{"compound": "xenotime YbPO4", "method": "BEEF-vdW", "spin moment of Yb [μB]": 0.75}
{"compound": "KYbSiS4", "space_group": "P2_1, no. 4", "method": "r2SCANh", "spin moment of Yb [μB]": 0.87}
{"compound": "double perovskite Ba2YbTaO6", "method": "HSE06+D3", "spin moment of Yb [μB]": 0.98}
{"compound": "YbVO4", "space_group": "I41/amd", "method": "PBE+U", "spin moment of Yb [μB]": 0.81}
{"compound": "YbAs", "space_group": "Fm-3m, no. 225", "measured": "ordered moment = 0.82 μB (for Yb)", "method": "r2SCAN+D4", "spin moment of Yb [μB]": 0.47}
{"compound": "pyrochlore Yb2Ti2O7", "measured": "ordered moment = 0.95 μB (for Yb, at 0.06 K, by neutron diffraction, on a powder)", "method": "revPBE", "spin moment of Yb [μB]": 0.76}
{"compound": "NaYbP2S6", "space_group": "P-1", "method": "vdW-DF2", "spin moment of Yb [μB]": 0.51}
{"compound": "green phase BaYb2CuO5", "method": "r2SCAN+D4", "spin moment of Yb [μB]": 0.93, "spin moment of Cu [μB]": 0.60}
{"compound": "NaYbS2", "space_group": "R-3m, no. 166", "method": "optB86b-vdW", "spin moment of Yb [μB]": 0.50}
{"compound": "Yb2CdS4", "space_group": "Fd-3m, no. 227", "method": "GGA-PBEsol", "spin moment of Yb [μB]": 0.45}
{"compound": "double perovskite Sr2YbNbO6", "method": "r²SCAN", "spin moment of Yb [μB]": 0.94}
{"compound": "YbP", "space_group": "Fm-3m, no. 225", "measured": "ordered moment = 0.79 μB (for Yb)", "method": "GGA-PBE", "spin moment of Yb [μB]": 0.00}
{"compound": "YbFe2O4", "space_group": "R-3m, no. 166", "method": "PBE+D3", "remark": "D3 may have made this false", "spin moment of Yb [μB]": 0.46, "spin moment of Fe [μB]": 3.31, "spin moment of O [μB]": 0.16}
{"compound": "K6Yb3P5S20", "space_group": "C2/c, no. 15", "method": "GGA-PBE", "spin moment of Yb [μB]": 0.58}
{"compound": "monoclinic KYbW2O8", "method": "vdW-DF-cx", "spin moment of Yb [μB]": 0.83}